rutile germanium dioxide (P42/mnm), +0.5% (001) biaxial strain by DFT-PBEsol => static dielectric constant 14.3 [observed: unstrained GeO2 (P42/mnm): static permittivity 14.5 (single crystal, in the basal plane, infrared reflectance)]
rutile-type calcium bromide, +2% [110] uniaxial strain by DFT-PBEsol => static dielectric constant 7.8
rock-salt calcium telluride (Fm-3m) by revPBE => static dielectric constant 13.6
NaLuO2 (I41/amd), +2.25% biaxial strain in the (001) plane, other dimensions held by DFT-PBE => static dielectric constant 31.4
KAgBr2 (P-3m1), -1.5% biaxial strain in the (0001) plane by DFT-PBEsol => static dielectric constant 7.9
antifluorite Na2Se (Fm-3m) by DFT-PBEsol => static dielectric constant 7.1
ordered Mg0.25Cd0.5Zn0.25S (P3m1) by DFT-PBEsol => static dielectric constant 8.7
SbI3Cl8 (P-1), +1% [100] uniaxial strain by PBE+D3(BJ) (remark: doubtful) => static dielectric constant 7.3
cubic perovskite potassium tantalate by DFT (LDA) => static dielectric constant 117.3 [observed: static permittivity 242 (298 K, at 200 kHz)]
CsCaH3 (Pm-3m), +2% biaxial strain in the (111) plane, other dimensions held by DFT (LDA) => static dielectric constant 9.8
ordered CdIn0.5Ga1.5O4 (R-3m) by DFT-PBEsol => static dielectric constant 11.8
rubidium cadmium fluoride (Pm-3m), under biaxial strain of -2.25% in the (110) plane, other dimensions fixed by DFT-PBE => static dielectric constant 13.7
rhombohedral molybdenum disulfide, -1% (0001) biaxial strain by PBE+D3(BJ) => static dielectric constant 13.0 [observed: unstrained MoS2 (2H, P63/mmc): static permittivity 6.28 (single crystal, along c, 298 K, derived from single-oscillator fit, infrared reflectance)]
NaCO2 (P21/c), +0.5% [010] uniaxial strain by DFT-PBEsol => static dielectric constant 5.8
wurtzite aluminum antimonide, +1% (11-20) biaxial strain by DFT-PBEsol (remark: doubtful) => static dielectric constant 13.2 [observed: unstrained AlSb (F-43m): static permittivity 11.21 (300 K, from infrared measurement)]
ordered KO3I0.5Br0.5 (Cm) by DFT-PBEsol => static dielectric constant 8.8
rock-salt sodium hydride, +1% (001) biaxial strain by DFT-PBEsol => static dielectric constant 10.0
cubic La2O3 (Ia-3), +2.4% biaxial strain in the (111) plane, other dimensions held by DFT-PBEsol => static dielectric constant 20.3 [observed: La2O3 (Ia-3): static permittivity 16 (film, 9 nm, MOS capacitance at room temperature)]
cesium tetrabromopalladate(II) (P4/mmm) by DFT-PBEsol => static dielectric constant 5.2
potassium bromide (Pm-3m), under 2 GPa by DFT (LDA) => static dielectric constant 6.3 [observed: KBr (B1, Fm-3m) at ambient pressure: static permittivity 4.9 (at 100 Hz to 10 GHz)]
ordered KTa0.5Nb0.5O3 (Amm2), -1.5% (001) biaxial strain by DFT-PBEsol => static dielectric constant 92.1 [observed: KTa0.5Nb0.5O3 (alloy): static permittivity 290 (at 12.5 GHz, 350 nm film on R-plane sapphire, resonant cavity)]
Mg3Zn2CdS3Se3 (P31m), +2.4% [0001] uniaxial strain by DFT-PBEsol => static dielectric constant 8.6
Ba2TiSnO6 (P4mm) by DFT-PBEsol => static dielectric constant 27.0
ordered Ga0.5Al0.5N (Cm) by DFT-PBE => static dielectric constant 9.7